formula; symmetry; case; method; remark; result; experiment
Ga4Mn; Im-3m; neutral Mn self-interstitial, 30-atom supercell; GGA-PBE; -; "DOS near EF (about ±0.4 eV) 0.428 states/eV per atom; spin polarisation near the Fermi level -23.28 %; total magnetization of the cell 1.311 μ_B; maximum site-projected spin moment 1.387 μ_B"; -
Ti2ReB2; P4/mbm; Cr substituting for Re, 1 in 6; GGA-PBEsol; -; DOS near EF (about ±0.4 eV) 0.333 states/eV per atom; -
NbTa4HfN6; Cm; -; r²SCAN; -; DOS near EF (about ±0.4 eV) 0.314 states/eV per atom; -
Co2FeMnP2; Pmn21; -; GGA-PBE; -; "DOS near EF (about ±0.4 eV) 0.601 states/eV per atom; spin polarisation near the Fermi level -40.47 %; maximum site-projected spin moment 2.502 μ_B"; -
Ta8C5; R-3m; neutral vacancy on the C sublattice (site 3 of 3), 26-atom supercell; GGA-PBE; -; DOS near EF (about ±0.4 eV) 0.519 states/eV per atom; -
Al2Mo3C; P4132; B substitutional on C, 1 in every 4 substituted; GGA-PBEsol; -; DOS near EF (about ±0.4 eV) 0.629 states/eV per atom; -
B2 MnV; -; -; GGA-PBE; -; DOS near EF (about ±0.4 eV) 0.524 states/eV per atom; -
CrLaGe3; P63/mmc; -; r²SCAN; -; "DOS near EF (about ±0.4 eV) 0.420 states/eV per atom; spin polarisation near the Fermi level 8.69 %; maximum site-projected spin moment 2.152 μ_B"; ordered moment 1.22 μB (for Cr, by neutron diffraction)
Ge7C; P3m1; neutral vacancy on the C sublattice, 32-atom supercell; DFT-LDA; -; DOS near EF (about ±0.4 eV) 0.168 states/eV per atom; -
Co4NiSi10; P-1; -; r2SCAN+rVV10; -; DOS near EF (about ±0.4 eV) 0.271 states/eV per atom; -
Hf2InC MAX phase; P63/mmc; neutral In vacancy, 32-atom cell; GGA-PBEsol; -; DOS near EF (about ±0.4 eV) 0.382 states/eV per atom; -
V2TiWO8; Pm; -; DFT-LDA; -; "DOS near EF (about ±0.4 eV) 0.455 states/eV per atom; spin polarisation near the Fermi level 46.24 %; maximum site-projected spin moment 1.093 μ_B"; -
Nb4CN3; Cmm2; H substitutional on C, 1 in every 4 substituted; DFT-LDA; doubtful: the average over energy may be far from the value at the Fermi level itself, and can even change the other way; DOS near EF (about ±0.4 eV) 0.327 states/eV per atom; -
Al2Nb3TiC2; P3m1; -; GGA-PBE; -; DOS near EF (about ±0.4 eV) 0.356 states/eV per atom; -
HfNbCN; R3m; neutral Hf vacancy, 28-atom cell; DFT-LDA; -; DOS near EF (about ±0.4 eV) 0.260 states/eV per atom; -
Mo3Sb7; Im-3m; Sn substituting for Sb (7-fold site), 7.14% Sn; r2SCAN+rVV10; -; DOS near EF (about ±0.4 eV) 0.863 states/eV per atom; -
WNbTeS3; -; atomically thin sheet; GGA-PBEsol; doubtful; DOS near EF (about ±0.4 eV) 0.497 states/eV per atom; -
WGeSi; C2/m; Sb substitutional on Ge, 1 in every 12 substituted; GGA-PBEsol; -; DOS near EF (about ±0.4 eV) 0.211 states/eV per atom; -
Y3FeCu; P63/m; -; LDA (VWN); -; "DOS near EF (about ±0.4 eV) 1.025 states/eV per atom; maximum site-projected spin moment 0.000 μ_B"; -
rock-salt InN; Fm-3m; neutral vacancy on the In sublattice, 32-atom supercell; r²SCAN; doubtful; DOS near EF (about ±0.4 eV) 0.383 states/eV per atom; -
WNbTe4; P-6m2; -; rev-vdW-DF2; -; DOS near EF (about ±0.4 eV) 0.474 states/eV per atom; -
ZrN; P63/mmc; -; r²SCAN; -; DOS near EF (about ±0.4 eV) 0.249 states/eV per atom; -
CoNiSi2; Pmc21; -; DFT-LDA; -; DOS near EF (about ±0.4 eV) 0.349 states/eV per atom; -
PdPt3Si4; Pm; Ni substitutional on Pt (site 3 of 3), +1% biaxial strain in the (010) plane (indexed on the ordered cell), 16.7% Ni doping; GGA-PBE; -; DOS near EF (about ±0.4 eV) 0.271 states/eV per atom; -
PbAu2P2; Cmcm; -; GGA-PBE; -; DOS near EF (about ±0.4 eV) 0.315 states/eV per atom; -
TiZrGe2Si2; C2; Al substitutional on Si (10-fold site), doped with 12.5% aluminum; r²SCAN; -; DOS near EF (about ±0.4 eV) 0.360 states/eV per atom; -
SnSi3C2Ge2; R3m; Bi substituting for Sn, 1 in 4; PBE+D3; -; DOS near EF (about ±0.4 eV) 0.188 states/eV per atom; -
Hf3Zr2N5; R-3m; neutral Zr vacancy, 30-atom cell; GGA-PBEsol; -; DOS near EF (about ±0.4 eV) 0.260 states/eV per atom; -
Ti2ZrHf2N5; C2/m; Nb substitutional on Ti, 1 in every 6 substituted; GGA-PBE; -; DOS near EF (about ±0.4 eV) 0.368 states/eV per atom; -
ordered Sr0.375Ca0.625; I4/mmm; -; GGA-PBE; -; "DOS near EF (about ±0.4 eV) 1.248 states/eV per atom; mixing enthalpy (reference states: Sr and Ca, both in space group Fm-3m) 18.13 meV per atom; ω_max(Γ) of the simulation cell 157.9 cm^-1"; -
Re2Al; I4/mmm; neutral Al-on-Re antisite, 27-atom cell; r²SCAN; -; DOS near EF (about ±0.4 eV) 0.400 states/eV per atom; -
WNbS2Te2; P3m1; -; PBE+D3(BJ); doubtful; DOS near EF (about ±0.4 eV) 0.460 states/eV per atom; -